DFT results

At the HSE06 level, BaSr$_{2}$CaSb$_{2}$O [I4mm] shows a volumetric mass density of 4.646 g cm⁻³, an average nearest-neighbor distance of 2.821 Å, a lattice parameter a of 4.968 Å, a length of lattice vector c of 17.73 Å, an average distance between each Sr atom and its closest neighbour of 2.515 Å and an average distance between each Ca atom and its closest neighbour of 2.303 Å. According to GGA-PBEsol, MoWCoNi4Cu [I4mm] has a volumetric mass density of 11.30 g cm⁻³, an average nearest-neighbor distance of 2.537 Å, a lattice parameter a of 5.094 Å, a length of lattice vector c of 14.43 Å, an average nearest-neighbor distance around W (CN = 12) of 2.546 Å and an average nearest-neighbor distance around Mo (CN = 12) of 2.551 Å. At the r²SCAN level, the cobalt nickel palladium antimonide CoNi$_{5}$PdSb [I2$_{1}$2$_{1}$2$_{1}$] shows a volumetric mass density of 9.797 g cm⁻³, an average nearest-neighbor distance of 2.479 Å, a lattice parameter a of 5.194 Å, a lattice parameter b of 5.226 Å, a length of lattice vector c of 14.50 Å and an average nearest-neighbor distance around Ni (CN = 12) of 2.589 Å. At the HSE06 level, AgCuGa2Te3Se [P1] shows a volumetric mass density of 5.777 g cm⁻³, an average nearest-neighbor distance of 2.544 Å, a lattice parameter a of 6.092 Å, a lattice parameter b of 6.136 Å, a length of lattice vector c of 7.308 Å and an average nearest-neighbor distance around Te (CN = 4) of 2.664 Å. According to r²SCAN, PtPd$_{4}$Au$_{4}$ intermetallic [I4/mmm] has a volumetric mass density of 16.14 g cm⁻³, an average nearest-neighbor distance of 2.808 Å, a lattice parameter a of 8.551 Å, a length of lattice vector c of 3.965 Å and an average nearest-neighbor distance around Au (CN = 12) of 2.847 Å. At the r2SCAN+D3(BJ) level, Nb$_{3}$Te$_{5}$Se [Cm] shows a volumetric mass density of 7.007 g cm⁻³, an average nearest-neighbor distance of 2.708 Å, a lattice parameter a of 6.309 Å, a lattice parameter b of 10.93 Å, a length of lattice vector c of 7.151 Å and a conventional unit cell angle β of 106.8 degrees. At the r²SCAN level, Sr$_{2}$Ca$_{2}$MgZn$_{3}$ intermetallic [Fmmm] shows a volumetric mass density of 3.476 g cm⁻³, an average nearest-neighbor distance of 3.291 Å, a lattice parameter a of 10.86 Å, a lattice parameter b of 10.87 Å, a length of lattice vector c of 15.39 Å and an average nearest-neighbor distance around Sr (CN = 14) of 3.553 Å. At the r2SCAN+D3(BJ) level, ordered NbTe$_{0.5}$Se$_{2.5}$ [Pm] shows a volumetric mass density of 6.622 g cm⁻³, an average nearest-neighbor distance of 2.625 Å, a lattice parameter a of 5.396 Å, a lattice parameter b of 3.513 Å, a length of lattice vector c of 9.477 Å and a conventional unit cell angle β of 98.67 degrees. In experiments on Sn2S3 (ottemannite, Pnma), the density is 4.87 g/cm³ (synthetic). At the rev-vdW-DF2 level, Sn$_{2}$S$_{3}$ (tin sesquisulfide) [R$\bar{3}$] shows a volumetric mass density of 4.428 g cm⁻³, an average nearest-neighbor distance of 2.617 Å, a lattice parameter a of 6.675 Å, a length of lattice vector c of 19.45 Å and an average nearest-neighbor distance around Sn (CN = 3) of 2.665 Å. When Ce2Cu2In (P4/mbm) is measured, a = 7.737, c = 3.924 Å (polycrystal, X-ray powder diffraction). According to r²SCAN, Ce$_{2}$Cu$_{2}$In intermetallic [P4/mbm] has a volumetric mass density of 7.883 g cm⁻³, an average nearest-neighbor distance of 2.802 Å, a lattice parameter a of 7.657 Å, a length of lattice vector c of 3.752 Å and an average nearest-neighbor distance around Cu (CN = 9) of 2.930 Å. At the r²SCAN level, TaNbC [Pmc21] shows a volumetric mass density of 11.37 g cm⁻³, an average nearest-neighbor distance of 2.176 Å, a lattice parameter a of 3.082 Å, a lattice parameter b of 4.954 Å, a length of lattice vector c of 10.94 Å and an average nearest-neighbor distance around Nb (CN = 3) of 2.197 Å. At the r²SCAN level, Nb5Ru3 [Cmmm] shows a volumetric mass density of 9.838 g cm⁻³, an average nearest-neighbor distance of 2.746 Å, a lattice parameter a of 6.376 Å, a lattice parameter b of 9.011 Å, a length of lattice vector c of 4.511 Å and an average nearest-neighbor distance around Nb (CN = 8) of 2.761 Å. According to r²SCAN, the lanthanum indium germanide La$_{3}$InGe [Fmmm] has a volumetric mass density of 6.693 g cm⁻³, an average nearest-neighbor distance of 3.118 Å, a lattice parameter a of 7.439 Å, a lattice parameter b of 9.666 Å, a length of lattice vector c of 16.68 Å and an average nearest-neighbor distance around Ge (CN = 8) of 3.180 Å. According to r²SCAN, IrPd5 [Amm2] has a volumetric mass density of 13.48 g cm⁻³, an average nearest-neighbor distance of 2.715 Å, a lattice parameter a of 4.561 Å, a lattice parameter b of 2.749 Å, a length of lattice vector c of 14.23 Å and an average nearest-neighbor distance around Pd (CN = 12) of 2.763 Å. At the r²SCAN level, the indium gallium scandium nitride InGa$_{3}$Sc$_{2}$N$_{6}$ [R3] shows a volumetric mass density of 5.240 g cm⁻³, an average nearest-neighbor distance of 1.992 Å, a lattice parameter a of 5.794 Å, a length of lattice vector c of 16.28 Å and an average nearest-neighbor distance around Sc (CN = 4) of 2.073 Å. According to r²SCAN, the barium strontium niobium oxide Ba$_{3}$SrNb$_{2}$O$_{9}$ [P$\bar{3}$m1] has a volumetric mass density of 5.853 g cm⁻³, an average nearest-neighbor distance of 2.173 Å, a lattice parameter a of 5.958 Å and an average nearest-neighbor distance around Nb (CN = 6) of 2.020 Å.